| crystal | symmetry | case | experiment | functional | remark | result |
|---|---|---|---|---|---|---|
| Cr$_{2}$SeTe | Amm2, no. 38 | (100) plane strained biaxially by -2.25% | - | GGA-PBEsol | - | volume 18.9 Å³ per atom |
| B1 YS | - | - | C44 = 30 GPa, Poisson's ratio = 0.284 (NaCl type, polycrystal), longitudinal speed of sound = 5.794 km/s (single crystal, isotropic average of ultrasonic single-crystal elastic constants), transverse speed of sound = 3181 m/s, or 3.181 km/s (NaCl type, polycrystal), Debye temperature = 370 K (from elastic constants, calculated from measured sound velocities, sound velocity) | PW91 | - | elastic constant C44 23.79 GPa; Poisson's ratio (Hill average) 0.293; longitudinal speed of sound in a polycrystal 5.718 km/s; transverse speed of sound in a polycrystal 3.095 km/s; elastic Debye temperature 371.7 K |
| LaAu$_{2}$ | P6/mmm, no. 191 | - | - | r²SCAN | - | density of states within about 0.2 eV of the Fermi level 0.741 states/eV per atom; mean Fermi velocity 4.758 10⁵ m/s |
| SnO$_{2}$ | P3$_{2}$21, no. 154 | - | SnO2 (P42/mnm): volume = 11.92 Å³/atom (diffraction) | PET-OMat-S+D3(BJ) (machine-learned potential) | - | volume 16.3 Å³ per atom |
| CuAlTi$_{2}$O$_{6}$ | R3, no. 146 | +2.4% biaxial (0001) strain at constant perpendicular cell length | - | GGA-PBEsol | - | energy relative to the unstrained cell 17.92 meV/atom; mean in-plane stress, positive in tension 11.68 GPa |
| Cu$_{2}$Sc$_{3}$GaO$_{8}$ | R-3m, no. 166 | (11-20) plane strained biaxially by -3% | - | HSE | - | net magnetic moment 0.14 μB per atom |
| Ge$_{3}$HfO$_{8}$ | P2/m, no. 10 | - | - | HSE06@PBE | - | computed band gap 3.42 eV |
| cementite (Fe$_{3}$C) | - | - | saturation moment per atom = 1.2 μB (cementite, 291 K, average per Fe atom at 18 C) | LAK | - | net magnetic moment 1.88 μB per atom |
| NbW$_{3}$S$_{8}$ | P-6m2, no. 187 | - | - | RPBE | doubtful | density of states within about 0.4 eV of the Fermi level 0.186 states/eV per atom |
| SrFeNO$_{2}$ | P4/mmm, no. 123 | P = 7.5 GPa | - | PBE+U | - | net magnetic moment 0.60 μB per atom |
| SbGaPAs | Pmm2, no. 25 | - | - | GGA-PBEsol | - | formation energy 0.15 eV per atom |
| Ge$_{5}$SnN$_{8}$ | Pm, no. 6 | (100) plane strained biaxially by +1% | - | HSE | - | computed band gap 2.62 eV |
| HgBrI | P-4m2 | - | - | PET-OMAD-S+D3(BJ) (machine-learned potential) | - | shear modulus (Hill average) 5.76 GPa; Young's modulus (Hill average) 15.82 GPa; elastic constant C11 36.93 GPa; elastic constant C12 11.95 GPa; elastic constant C13 18.21 GPa; elastic constant C33 20.99 GPa |
| Nb$_{3}$Co$_{3}$SnGeSi$_{2}$ | Pm, no. 6 | +2% axial strain along [100] at fixed cross-section | - | r²SCAN | - | mean distance to the nearest neighbour 2.392 Å |
| CoNbO$_{4}$ | Cmmm, no. 65 | P = 5 GPa | CoNbO4 (C2/m) at ambient pressure: volume = 11.76 Å³/atom (diffraction) | WC | - | volume 9.9 Å³ per atom |
| WVO$_{4}$ | Cmmm, no. 65 | FM spin arrangement | - | GGA-PBE | - | lattice constant a 6.634 Å; lattice constant b 6.846 Å; lattice constant c 2.856 Å; density 7.651 g/cm³; mean distance to the nearest neighbour 1.964 Å |
| NbSeTe | - | 2D slab, in the ReSeTe lattice | - | GGA-PBE | - | work function 4.84 eV |
| YLaCl$_{6}$ | P-6, no. 174 | (0001) plane strained biaxially by +3% | - | HSE03 | - | computed smallest direct gap 5.091 eV |
| δ-WN | - | (0001) plane strained biaxially by +1% | - | GGA-PBEsol | - | strain normal to the (0001) plane -0.752 % |
| HfTi$_{2}$MoSi$_{4}$ | Pmmm, no. 47 | - | - | PET-OMAD-S (machine-learned potential) | - | volume 14.9 Å³ per atom |
| LiTi$_{3}$Se$_{6}$ | P-3m1, no. 164 | - | - | DFT-LDA | - | density of states within about 0.2 eV of the Fermi level 0.432 states/eV per atom |
| MoGeSi | P4mm, no. 99 | - | - | GGA-PBEsol | - | formation energy -0.41 eV per atom |
| rock-salt MgS | - | (111) plane strained biaxially by +1.5% | unstrained MgS (rock salt, Fm-3m): static permittivity = 11 | GGA-PBEsol | - | static dielectric constant 15.8 |
| KLaTi$_{2}$O$_{6}$ | P4/mmm, no. 123 | (001) plane strained biaxially by +2.4% | - | PET-OMat-S+D3(BJ) (machine-learned potential) | - | energy relative to the unstrained cell 13.41 meV/atom; mean in-plane stress, positive in tension 7.178 GPa |